triclinic silver dimolybdate | PBE+D3 | formation energy per atom: -1.42 eV/atom
B31 rhodium germanide | BEEF-vdW | formation energy per atom: -0.50 eV/atom [measured: formation enthalpy -110 kJ/mol (by direct synthesis calorimetry)]
L12 YPd3 [Pm-3m] | B3LYP | formation energy per atom: -1.09 eV/atom [measured: formation enthalpy -316 kJ/mol (direct synthesis calorimetry)]
rock-salt lanthanum phosphide | DFT-PBE | formation energy per atom: -1.59 eV/atom [measured: formation enthalpy -72.2 kcal/mol (NaCl type)]
wurtzite ZnS [P63mc] | DFT-r2SCAN | formation energy per atom: -0.98 eV/atom [measured: ZnS (sphalerite, F-43m): formation enthalpy -202.9 kJ/mol (298 K)]
Sr2CaWO6 [P21/c] | r2SCANh | formation energy per atom: -3.04 eV/atom
alpha-VIr [Cmmm] | DFT-r2SCAN | formation energy per atom: -0.61 eV/atom
AuSe [C2/m] | HSE06+D3 | formation energy per atom: -0.03 eV/atom [measured: formation enthalpy -9.008 kJ/mol]
stibnite-type bismuth sulfide | DFT-r2SCAN | formation energy per atom: -0.43 eV/atom [measured: formation enthalpy -143.1 kJ/mol (298 K, tabulated standard enthalpy of formation)]
orthorhombic cesium lead bromide | SCAN | formation energy per atom: -1.43 eV/atom
monoclinic thallium mercury selenide Tl2Hg3Se4 [C2/c] | BLYP (remark: it relaxed far from the starting structure) | formation energy per atom: -0.21 eV/atom
monoclinic LiSrBO3 [P2_1/c] | vdW-DF3-opt2 | formation energy per atom: -2.83 eV/atom
SrGeO3 [Pm-3m] | optB88-vdW | formation energy per atom: -2.45 eV/atom
monoclinic NaAsS2 [P2_1/c] | vdW-DF2 | formation energy per atom: -0.73 eV/atom
monoclinic chromium(II) fluoride (CrF2) [P2_1/c] | r2SCAN+D4 | formation energy per atom: -2.73 eV/atom [measured: formation enthalpy -778.2 kJ/mol (298 K)]
α-potassium bifluoride | DFT-PBEsol | formation energy per atom: -2.32 eV/atom [measured: formation enthalpy -931.23 kJ/mol (α, single crystal, 298.15 K, decomposition calorimetry)]
orthorhombic silver chromate (Ag2CrO4) [Pnma] | DFT-PBE | formation energy per atom: -1.08 eV/atom [measured: formation enthalpy -731.74 kJ/mol (298 K)]
orthorhombic CsNbB2O6 [Pmn2_1] | revTPSS | formation energy per atom: -2.50 eV/atom
monoclinic lithium metaborate | vdW-DF3-opt2 | formation energy per atom: -2.52 eV/atom [measured: formation enthalpy -1032.2 kJ/mol (298.15 K)]
trigonal STGS (Sr3Ga3TaSi2O14) [P321] | PBE+D3 | formation energy per atom: -2.73 eV/atom
K2NiF4-type Ba2ZrS4 | DFT-PBE | formation energy per atom: -1.94 eV/atom
β-SrCN2 [R-3m] | PBE0 | formation energy per atom: -0.88 eV/atom [measured: SrCN2 (phase not stated): formation enthalpy -72.5 kcal/mol (298 K)]
monoclinic sodium trititanate (Na2Ti3O7) [P2_1/m], on the r2SCAN structure | RPA (remark: from hcp Ti) | formation energy per atom: -2.94 eV/atom [measured: formation enthalpy -3489.5 kJ/mol (298 K)]
monoclinic potassium indium sulfide KInS2 [C2/c] | revTPSS | formation energy per atom: -0.99 eV/atom